* tetragonal InTe (I4/mcm), -2.4% biaxial strain in the (100) plane: BEEF-vdW strain energy E_s 5.288 meV atom⁻¹, average in-plane normal stress (+ tensile, − compressive) -1.027 GPa
* C14H12F12I2N2 (P-1), at 2 GPa: HISS calculated bandgap 5.63 eV
* UAuGa (P63/mmc): PBEsol+D3(BJ)-ATM heat of formation -0.23 eV/atom
* C6H7N3O3 (P2_1/c), +1.6% biaxial strain in the (001) plane, other dimensions held: r2SCAN (remark: doubtful) m_e* 4.44 m0
* Co2AlSi2 (P-3m1): MS-B86bl DOS within ~0.2 eV of E_F 0.290 states/eV per atom
* K2GeI6 (I4/m): SevenNet-l3i5 (machine-learned potential) atomic volume 41.5 Å³/atom
* Cu2BiMnSe4 (I-42m): MACE-MPA-0 (machine-learned potential) frequency of the lowest Γ-point optical mode (negative values denote imaginary frequencies) 40.40 cm⁻¹
* Cd5Zn2Te7 (R3m): HSE06 cell parameter a 4.550 Å, c-axis length 78.39 Å, ρ 5.621 g/cm³, mean NN distance 2.762 Å
* LaY4ScO9 (Cm): r2SCAN (remark: doubtful: it includes the strain energy of another functional's geometry) heat of formation -3.81 eV/atom
* Pd8InSn2 (C2/m): PBEsol heat of formation -0.48 eV/atom
* C10H6Cl2AgI4N2 (P-1), on the lattice of C10H6Cl2CuI4N2: HSE06+D3(BJ) (remark: doubtful: the cells may be in different spin or electronic states, so their differences needn't come from the stated change) calculated bandgap 0.00 eV
* Ag4Zn3 (I4/mmm): r2SCAN atomic volume 15.8 Å³/atom
* GdNbO4 (C2/c), -2% uniaxial strain along [010]: PET-OMat-S (machine-learned potential) strain energy E_s 2.526 meV atom⁻¹, uniaxial tensile stress (negative in compression) -3.184 GPa
* Sn5SSe9 (P3m1): HLE17 hole effective mass m_h* harmonically averaged over directions 0.782 m0
* Pb4CdTe5 (I4/mmm): WC (remark: doubtful: it includes the strain energy of another functional's geometry) heat of formation -0.34 eV/atom
* Ti2CoSb (P2_1/m): HSE06 (remark: without LO-TO splitting) top zone-centre optical mode 290 cm⁻¹
* Mn2AlB2 MAB phase (Cmmm), +2.4% biaxial strain in the (001) plane, other dimensions held: r2SCAN+rVV10 magnetic moment per atom 0.84 Bohr magnetons per atom
* Co4Ta2Si3Ge (Amm2): r2SCAN heat of formation -0.32 eV/atom
* BaCuPTe4 (I-4): SevenNet-l3i5 (machine-learned potential) (remark: without LO-TO splitting) top zone-centre optical mode 299 cm⁻¹
* InMnVF6 (P312), -3.6% uniaxial strain along [11-20]: r2SCAN atomic volume 16.6 Å³/atom
* BiTaO4 (I4_1/amd): r2SCAN optical transition energy (median) 7.454 eV
* K3SbO4 (P-43n): MACE-MPA-0 (machine-learned potential) heat of formation -1.70 eV/atom
* K2Ti4O9 (C2/m), +2.4% uniaxial strain along [010]: HSE06 m_e* 2.70 m0
* Ti5Ni3Pd3Al (Imm2): PBEsol calculated bandgap 0.00 eV
* FeCo4Pd2Pt3 (Pmm2), at 10 GPa: EAM (force field) atomic volume 12.4 Å³/atom
* C4H11NO2Se (Pmn2_1): rVV10 hole effective mass m_h* harmonically averaged over directions 1.351 m0, isotropic shear modulus μ (Hill approximation) 8.39 GPa, modulus of elasticity (Hill average) 20.98 GPa, Poisson's ratio (Voigt–Reuss–Hill average) 0.251
* ZnTiGa2 (P4/mmm): HSE06 calculated bandgap 0.00 eV
* L12 ZrIr3 (Pm-3m): PBEsol cell parameter a 3.935 Å, ρ 18.20 g/cm³, mean NN distance 2.782 Å; vs measured: a = 3.943 Å (diffraction)
* Au5SbS4 (P-1): PET-MAD-S 1.6 (machine-learned potential) frequency of the lowest Γ-point optical mode (negative values denote imaginary frequencies) -26.00 cm⁻¹
* B2O3-I, -3% uniaxial strain along [0001]: r2SCAN atomic volume 8.9 Å³/atom; vs measured: unstrained B2O3 (P3121): volume 9.05 Å³/atom (diffraction)
* Nb6FeSb2 (P-62m): LDA DOS within ~0.2 eV of E_F 0.756 states/eV per atom
* GdGa2Sb (P4/mmm): PBEsol ρ 8.137 g/cm³, mean NN distance 3.099 Å, cell parameter a 4.449 Å, c-axis length 4.315 Å, ⟨d⟩ from the Gd site to its 12 NNs 3.114 Å